First-principles data

Within PBEsol, NiPdGe (P-62m) is found to have an atomic volume of 13.2 A^3/atom.
TiMoWNiGe₈ (Pm, monoclinic) was studied in PET-OMat-S (machine-learned potential), where its atomic volume equals 16.3 A^3/atom.
Within SevenNet-0 (machine-learned potential), CrB-type ZrNi is found to have an atomic volume of 16.8 A^3/atom. When ZrNi (Cmcm) is measured, the volume is 16.65 Å³/atom (diffraction).
Within PET-OMat-S (machine-learned potential), Pd₂Pt₄Ge₃ (Amm2, orthorhombic) is found to have an atomic volume of 15.8 A^3/atom.
Within PET-OMat-S (machine-learned potential), Fe₂SnSi (P6̄m2, hexagonal) is found to have an atomic volume of 15.1 A^3/atom.
Si₃GeC₂O₄ (C2, monoclinic) was studied in PBE+D3(BJ), where its atomic volume equals 11.1 A^3/atom.
Within rigid-ion Morse (force field), SnGe2O6 (C2/c) is found to have an atomic volume of 13.7 A^3/atom.
Within PET-MAD-S 1.6 (machine-learned potential), NaBaIn2GaP4 (P-42m) is found to have an atomic volume of 27.7 A^3/atom.
SnGe₂SiO₈ (Pmmn, orthorhombic) was studied in rigid-ion Morse (force field), where its atomic volume equals 9.8 A^3/atom.
Within CHGNet 0.3.0 (machine-learned potential), anatase-type ZrO₂ is found to have an atomic volume of 14.9 A^3/atom. As measured, ZrO2 (P21/c) has a volume of 11.73 Å³/atom (298 K, diffraction).
Within PBEsol, TaNbTiVO8 (Cm) is found to have an atomic volume of 12.7 A^3/atom.
Within LDA, Na₅Ag₃Se₄ (P4̄3m, cubic) is found to have an atomic volume of 21.9 A^3/atom.
Within PBE, LiAgSnSbAs (Pmm2) is found to have an atomic volume of 26.0 A^3/atom.
ZnCdS₂ (P4̄m2, tetragonal) was studied in PBEsol, where its atomic volume equals 21.8 A^3/atom.
TiCrN₂ (P6̄, hexagonal) was studied in PET-OMat-S (machine-learned potential), where its atomic volume equals 9.6 A^3/atom.
Within CHGNet 0.3.0 (machine-learned potential), MoPH (P6̄m2, hexagonal) is found to have an atomic volume of 11.3 A^3/atom.
C14 SrMg2 (P63/mmc) was studied in PBEsol, where its atomic volume equals 30.4 A^3/atom. In experiments on it, the volume is 31.40 Å³/atom (diffraction).
AlInN₂ (P4̄m2, tetragonal) was studied in PBEsol, where its atomic volume equals 12.8 A^3/atom.
Within r2SCAN, ZrTiSi₂Ge₂ (P2, monoclinic) is found to have an atomic volume of 16.2 A^3/atom.
Within SevenNet-l3i5 (machine-learned potential), GeSc₂SeTe₃ (Imm2, orthorhombic) is found to have an atomic volume of 27.9 A^3/atom.
anti-CdI2-type Ti₂O (P3̄m1, trigonal) was studied in MACE-MPA-0 (machine-learned potential), where its atomic volume equals 12.2 A^3/atom.
Within rigid-ion Morse (force field), MgZn3Ge4O12 (C2) is found to have an atomic volume of 12.9 A^3/atom.
T2-V₅B₂Si was studied in PET-OMAD-S (machine-learned potential), where its atomic volume equals 10.9 A^3/atom. As measured, it has a volume of 11.38 Å³/atom (diffraction).
Within GFN1-xTB (tight binding), B₆PN₅ (P31m, trigonal) is found to have an atomic volume of 6.8 A^3/atom.